Simulation summary

Formula  Symmetry  Case  Functional  Remark  Result  measured
Sr₂Ca₃IrPd  P1̄  -  DFT-PBEsol  -  density of states N(E) averaged over approximately EF ± 0.4 eV 0.474 states/eV per atom; energy relative to the composition-weighted average of Sr₂Ca₃Ir₂ and Sr₂Ca₃Pd₂ in their C2/m forms -10.95 meV per atom  -
SrSnS₂  Cm  -  DFT (r2SCAN)  -  formation energy -1.46 eV/atom  -
AuBi₂Sb  R3̄m  (101̄0)-oriented surface, 5.0 Å thick film  hybrid DFT (HSE06)  -  work function φ 3.87 eV  -
Ti₆SnGePt  P6̄  -  PET-OMat-S (machine-learned potential)  -  formation energy -0.53 eV/atom  -
W₂Mo₂GeSi₇  P4mm  neutral vacancy on the Mo sublattice (next to 10 Si), periodic cell with 48 atoms  DFT (r2SCAN)  -  average outward displacement of the defect's nearest neighbors -0.033 Å; largest host-atom relaxation distance 0.041 Å  -
Ti8Ta  I4/mmm  -  MACE-MPA-0 (machine-learned potential)  doubtful: it relaxed to a cell whose proportions differ from the given one's by over 8%  volume per atom 17.3 Å³/atom  -
Sc₆IrSe₂  P6̄2m  -  DFT (r2SCAN)  -  density of states N(E) averaged over approximately EF ± 0.4 eV 0.951 states/eV per atom  -
NaO  Immm  (100)-oriented surface, 12.5 Å thick film  vdW-DF-C09  -  surface formation energy 0.83 J/m^2  -
Cu₂CdSnSeTe₃  Cm  Co dopant on a Cu site, site fraction 1/8  DFT (r2SCAN)  -  unit-cell edge length a 8.685 Å; lattice parameter b 8.735 Å; unit cell dimension c 7.438 Å; average nearest-neighbor distance at the 4-coordinate dopant site 2.548 Å; ΔV_atom/V_atom 0.073 %  -
TaW₄S₈Se₂  Cm  nanosheet, layer number N = 1  optB88-vdW  -  density of states N(E) averaged over approximately EF ± 0.2 eV 0.242 states/eV per atom  -
InGa₄AsSb₄  R3m  neutral native Ga interstitial, pure-element reservoirs, 30-atom supercell  DFT (r2SCAN)  -  formation energy E_f 1.96 eV  -
NbWAlC  P-3m1  neutral C vacancy (next to 6 W), 32-atom cell, from the pure elements  PET-OMat-S (machine-learned potential)  -  formation energy E_f -0.14 eV  -
CaIrFeGe2  I-4m2  (100) surface, 6.1 Å film  DFT-PBEsol  -  surface formation energy 1.58 J/m^2  -
Ba₂SrCaSe₂S₂  P2/m  -  DFT-PBEsol  -  bulk modulus B 47 GPa  -
Ca2AgZn3Sn4  C222  Ge substituting for Sn (site 2 of 3), 1 in 12  optB86b-vdW  doubtful: it includes the strain energy of another functional's geometry  substitution energy 0.00 eV  -
Ti₄AuInC₂  P6̄m2  -  r²SCAN-L  -  density of states N(E) averaged over approximately EF ± 0.4 eV 0.601 states/eV per atom  -
ZrV₂B₂  I4/mmm  Nb dopant on a vanadium site, site fraction 1/10  hybrid DFT (HSE06)  -  density of states N(E) averaged over approximately EF ± 0.4 eV 0.373 states/eV per atom  -
Al₆BAs₇  R3m  neutral vacancy on the B sublattice, pure-element reservoirs, 56-atom supercell  r²SCAN+D4  doubtful: it includes the strain energy of another functional's geometry  formation energy E_f 0.56 eV  -
TiAu₂Al  -  thin film exposing the (110) face, thickness: approx. 9 Å  DFT (r2SCAN)  -  work function φ 4.37 eV  -
Mn3Co4Si  I4/mmm  Ge substituting for Si, 1 in 4  DFT (r2SCAN)  -  substitution energy 0.86 eV  -
γ-Ba₄Ta₂O₉  P6₃/m  Mn dopant on a Ta site, site fraction 1/4  DFT (r2SCAN)  -  total spin magnetic moment of the cell 2 Bohr magnetons; maximum local spin moment 1.865 Bohr magnetons  -
Ta₁₂Os₃Ru  I4/mmm  -  DFT-PBEsol  -  volume per atom 16.6 Å³/atom  -
Fe4Ir  I4/m  -  TM  -  net spin moment 2.12 μB per atom  -
Cu2HgO4  I41/a  Ag substituting for Hg, 1 in 4  HSEsol  -  calculated widest gap in the density of states around EF 0.889 eV; calculated occupied-unoccupied gap 0.889 eV; total spin magnetic moment of the cell 1 Bohr magnetons; maximum local spin moment 0.502 Bohr magnetons  -
ordered W₀.₃₇₅Mo₀.₆₂₅  Pmm2  Nb dopant on a Mo site (site 3 of 5), site fraction 1/20  DFT-PBEsol  -  substitution energy -0.36 eV  -
La₂Ni₃AgSi₄  P4̄m2  neutral vacancy on the Si sublattice (site 2 of 3), pure-element reservoirs, 30-atom supercell  SevenNet-l3i5 (machine-learned potential)  -  formation energy E_f 1.96 eV  -
Ti₅Pt₄Pd  P4/mmm  (110)-oriented surface, 5.9 Å thick film  DFT (r2SCAN)  -  mean nearest-neighbor separation 2.615 Å; z_max − z_min of the slab's atomic positions 4.502 Å; shortest interatomic distance d_min 2.474 Å  -
AcZnAsO  P4/nmm  -  DFT-PBEsol  -  elastic constant C33 89.63 GPa; elastic constant C44 29.24 GPa; Voigt-Reuss-Hill Poisson ratio ν_VRH 0.278; polycrystalline longitudinal elastic wave velocity vl 3.882 km s⁻¹; vt (polycrystal) 2.154 km s⁻¹; Debye temperature ΘD from the average sound velocity 264.6 K  -
ordered K₀.₆Na₀.₄I  Immm  (010)-oriented surface, 13.7 Å thick film  r²SCAN+D3(BJ)-ATM  -  EA 1.36 eV  -
NaAsS₂  Cc  neutral vacancy on the Na sublattice, periodic cell with 32 atoms  hybrid DFT (HSE06)  doubtful: the moment doesn't fit the electron count, so bands are partly filled on this k-mesh  calculated widest gap in the density of states around EF 2.003 eV; calculated occupied-unoccupied gap 0.000 eV; total spin magnetic moment of the cell 0.503 Bohr magnetons; maximum local spin moment 0.159 Bohr magnetons  undoped NaAsS2 (P21/c): band gap 2.23 eV
ZrCoCu2  I4/mmm  -  DFT-PBEsol  -  calculated band gap Eg 0.00 eV  -
rock-salt TiC  Fm-3m  Cr substituting for Ti, 3.7% Cr  DFT (r2SCAN)  -  density of states N(E) averaged over approximately EF ± 0.4 eV 0.199 states/eV per atom  -